ScSe (space group P63/mmc) by PET-OMat-S (machine-learned potential) → volume 21.1 Å³ per atom [expt.: ScSe (Fm-3m): volume = 20.09 Å³/atom (diffraction)]
MoMn3Pd12 intermetallic (space group No. 123) by PBEsol → volume 14.4 Å³ per atom
Pu2Co intermetallic (space group No. 189), under biaxial strain of +3.6% in the (0001) plane by CHGNet 0.3.0 (machine-learned potential) → volume 20.7 Å³ per atom
BaAlGe (barium aluminum germanide) (space group No. 187) by r2SCAN → volume 28.4 Å³ per atom
C12H8O4S4 (space group No. 20), under biaxial strain of -2.4% in the (001) plane by rVV10 → volume 10.4 Å³ per atom [expt.: unstrained C12H8O4S4 (C2221): volume = 11.22 Å³/atom (293 K, diffraction)]
C2H9N11O8 (space group No. 15), under 2 GPa pressure by rVV10 → volume 8.6 Å³ per atom [expt.: C2H9N11O8 (C2/c) at ambient pressure: volume = 9.33 Å³/atom (200 K, diffraction)]
Lu2Zr2S7 (lutetium zirconium sulfide) (space group No. 227) by r2SCAN → volume 23.0 Å³ per atom
AgLi2IrH6 (silver lithium iridium hydride) (space group No. 164), under biaxial strain of +0.5% in the (0001) plane by r2SCAN → volume 10.8 Å³ per atom
lanthanum zirconate pyrochlore, under biaxial strain of -1.2% in the (111) plane by PET-OMat-S (machine-learned potential) → volume 14.3 Å³ per atom [expt.: unstrained La2Zr2O7 (Fd-3m): volume = 14.26 Å³/atom (diffraction)]
MoSi2-type Cr2Al, under 6 GPa pressure by optB88-vdW → volume 12.1 Å³ per atom
Ti2Ni4ZnAl intermetallic (space group No. 164), uniaxial strain ∥ [1-100]: -3.6% by r2SCAN → volume 12.8 Å³ per atom
Ce5P4S (space group No. 71) by PBEsol → volume 23.1 Å³ per atom
Sn3Bi2Se6 (tin bismuth selenide) (space group No. 162) by r2SCAN → volume 29.7 Å³ per atom
Pt2Ag intermetallic (space group No. 65) by PBEsol (remark: doubtful: it relaxed to a cell whose proportions differ from the given one's by over 8%) → volume 15.4 Å³ per atom
Y3RuPb3Ge2 (yttrium ruthenium lead germanide) (space group No. 189) by optB88-vdW → volume 24.7 Å³ per atom
C18H22Al2O4Se2 (space group No. 2) by rVV10 (remark: doubtful: the cell isn't fully relaxed) → volume 10.8 Å³ per atom [expt.: volume = 11.39 Å³/atom (163 K, diffraction)]